First-principles data

Calculations on NbW3Be8 [P3m1] with r²SCAN yield an unscreened plasma energy of the conduction electrons of 3.53 eV, a lowest principal unscreened plasma frequency of 2.80 eV, a lowest plasmon energy of 7.88 eV, an αs (opaque sample) of 42 %, a visible transmittance T_vis at a film thickness of 10 nm of 18 % and a width of the hyperbolic frequency range of 0.00 eV.

With r²SCAN, we obtain for N2 P1 S2 Y6 [C2/m] a minimum yttrium–nitrogen bond distance d_min of 2.46 Å, a minimum yttrium–phosphorus bond distance d_min of 2.67 Å and a minimum yttrium–sulfur bond distance d_min of 2.68 Å.

With r2SCAN+rVV10, we obtain for C9H13ClN2O5 [P-1] a mean Bader atomic volume of carbon of 9.2 Å³, a mean Bader atomic volume of hydrogen of 5.7 Å³, a mean Bader atomic volume of oxygen of 16.3 Å³, a mean Bader atomic volume of nitrogen of 12.9 Å³ and a mean Bader atomic volume of chlorine of 5.3 Å³.

With r²SCAN, we obtain for Ba1 In2 Pd1 Pt1 [P4/nmm] a bare plasma frequency ωpl of 4.36 eV, an RMS Fermi velocity of 5.57 ×10⁵ m/s, a ρ0λ product of 15.2 ×10⁻¹⁶ Ω m², a plasma frequency along the direction where it is lowest of 2.87 eV, a maximum Drude plasma frequency of 4.94 eV and a product of bulk resistivity and mean free path (ρ0λ) along the optimal axis of 11.5 ×10⁻¹⁶ Ω m².

With r²SCAN, we obtain for Ga4 La3 Pt4 [Immm] an electronic density of states N(EF) with SO coupling of 0.47 per eV per atom.

With r²SCAN, we obtain for B1 Mo1 Nd1 O6 [P2₁/c] a cell volume per atom of 12.5 Å^3/atom. When it is measured, the volume is 12.36 Å³/atom (292 K, diffraction).

Calculations on La1 Si3 [P6₃/mmc] with r²SCAN yield a real part ε1 of the complex permittivity for 633 nm light of -0.56 and an optical dielectric constant (imaginary part, 633 nm) of 26.

Calculations on Fr1 Te2 Yb1 [R3̄m] with r2SCAN+rVV10 yield a bare plasma frequency ωpl of 1.50 eV, an RMS Fermi velocity of 1.73 ×10⁵ m/s, a ρ0λ product of 54.9 ×10⁻¹⁶ Ω m², a plasma frequency along the direction where it is lowest of 0.34 eV, a maximum Drude plasma frequency of 1.82 eV and a product of bulk resistivity and mean free path (ρ0λ) along the optimal axis of 38.3 ×10⁻¹⁶ Ω m².

Calculations on As3 Br4 P1 Sr8 [R3̄m] with r2SCAN+rVV10 yield an As 4s orbital occupancy per atom of 1.8, a VBM-referenced center of mass of the occupied As 4s partial DOS of -8.73 eV, an As 4p orbital occupancy per atom of 5.0, a VBM-referenced center of mass of the occupied As 4p partial DOS of -0.62 eV, a P 3p orbital occupancy per atom of 5.0 and a VBM-referenced center of mass of the occupied P 3p partial DOS of -0.70 eV.

Calculations on Pd5AuAl6 [Cmmm] with r²SCAN yield a mean Bader atomic volume of palladium of 21.7 Å³, a mean Bader atomic volume of gold of 24.9 Å³ and a mean Bader atomic volume of aluminum of 6.7 Å³.

Calculations on Ga4 Ho1 Ti2 [I4/mmm] with r²SCAN yield an elastic stiffness C11 of 200 GPa, an elastic stiffness C12 of 82.8 GPa, an elastic stiffness C13 of 51.1 GPa, an elastic stiffness C33 of 173 GPa, an elastic stiffness C44 of 48.9 GPa and an elastic stiffness C66 of 100 GPa.

Calculations on Fe6 Ni1 Pt1 [Cmmm] with r²SCAN (remark: metallic, and in good metals electrons carry most of the heat) yield a ratio of bulk to shear moduli (K/G) of 2.62, a P-wave velocity VP of 5.39 km/s, a transverse sound velocity of 2.71 km/s, a Debye sound velocity vD of 3.04 km/s, a Debye temperature of 392 K and a κ_min of 1.1 W/(m K).